Computed values

TaRu2 (Fd-3m, no. 227) by DFT (PBE) => formation energy -0.06 eV per atom
ordered ReS0.25Se0.25Te1.5 (P3m1, no. 156) by rev-vdW-DF2 => formation energy 0.13 eV per atom
Sr2RuO2S2 (Imm2, no. 44) by vdW-DF-C09 => formation energy -1.84 eV per atom
Au5CuSn2 (Pmm2, no. 25) by DFT (PBEsol) (remark: doubtful: it includes the strain energy of another functional's geometry) => formation energy -0.04 eV per atom
BiSbSeTe2 (Cm, no. 8) by PBE+D3(BJ) => formation energy -0.21 eV per atom
Pb2TiSnO6 (Pmm2, no. 25) by DFT (PBEsol) (remark: doubtful: it includes the strain energy of another functional's geometry) => formation energy -1.87 eV per atom
ordered Ga0.5Al0.5P0.25Sb0.75 (P-4m2, no. 115) by DFT (PBEsol) => formation energy -0.13 eV per atom
Ni4N (P-43m) by r2SCAN meta-GGA (remark: doubtful: it includes the strain energy of another functional's geometry) => formation energy 0.20 eV per atom
ordered NiGe0.5Si0.5 (Pmn2_1, no. 31) by DFT (PBEsol) => formation energy -0.48 eV per atom
vacancy-ordered double perovskite K2SnBr6 (Fm-3m, no. 225) by r2SCAN meta-GGA => formation energy -1.47 eV per atom [experimental value: K2SnBr6 (P21/c): formation enthalpy -1214 kJ/mol (at 298 K, by solution calorimetry)]
PbSn (I-4m2, no. 119) by rSCAN (remark: doubtful: it includes the strain energy of another functional's geometry) => formation energy 0.14 eV per atom
AsNbSe4, sheet by DFT (PBE) => formation energy -0.33 eV per atom
LuMn4Si2 (P4_2/mnm, no. 136) by DFT (PBE) => formation energy -0.42 eV per atom
NiAuP3 (C2/m) by DFT (PBE) => formation energy -0.17 eV per atom
AgCuSn (I4/mmm) by DFT-LDA (remark: doubtful: it includes the strain energy of another functional's geometry) => formation energy 0.10 eV per atom
Ga5P2As3 (R3m) by DFT (PBEsol) => formation energy -0.34 eV per atom
AuCu2In (F-43m, no. 216) by r2SCAN+rVV10 (remark: doubtful: it includes the strain energy of another functional's geometry) => formation energy -0.02 eV per atom
ordered Mg0.5Cd0.5SnO2 (P4mm, no. 99) by DFT-LDA (remark: doubtful: it includes the strain energy of another functional's geometry) => formation energy -1.57 eV per atom
ordered PbSe0.875Te0.125 (C2/m, no. 12) by DFT (PBEsol) => formation energy -0.51 eV per atom
Ti3CoSi8 (Pm-3m, no. 221) by DFT (PBE) => formation energy -0.11 eV per atom
In3Ga4As7 (R3m, no. 160) by revPBE+D3(BJ) (remark: doubtful: it includes the strain energy of another functional's geometry) => formation energy -0.17 eV per atom
Ti4TaW3C4 (Cm, no. 8) by DFT-LDA (remark: doubtful: it includes the strain energy of another functional's geometry) => formation energy -0.49 eV per atom
NbMoSe2Te2 (P-6m2) by optB88-vdW => formation energy -0.46 eV per atom
Hf3Mo3C4Si2 (P-3m1, no. 164) by DFT (PBEsol) (remark: doubtful: it includes the strain energy of another functional's geometry) => formation energy -0.53 eV per atom
AuCuNiSn (F-43m, no. 216) by PET-OMat-S (machine-learned potential) => formation energy 0.06 eV per atom
ordered AgInSe0.5Te1.5 (Amm2, no. 38) by PBE+D3(BJ) (remark: doubtful: it includes the strain energy of another functional's geometry) => formation energy -0.17 eV per atom
Ti4CrAlN2 (P-6m2) by DFT (PBEsol) => formation energy -1.06 eV per atom
HfSnO4 (Cmmm, no. 65) by DFT (PBE) => formation energy -2.59 eV per atom
Ta4WN5 (P-6m2, no. 187) by rSCAN => formation energy -1.13 eV per atom
Rh2AgCu3 (Pm, no. 6) by DFT (PBE) => formation energy 0.09 eV per atom
Tl2LiBiCl6 (P4/mmm, no. 123) by revPBE (remark: doubtful: it includes the strain energy of another functional's geometry) => formation energy -1.09 eV per atom
MgSnP2C2 (Pmm2) by DFT-LDA (remark: doubtful: it relaxed to a cell whose proportions differ from the given one's by over 8%) => formation energy 0.36 eV per atom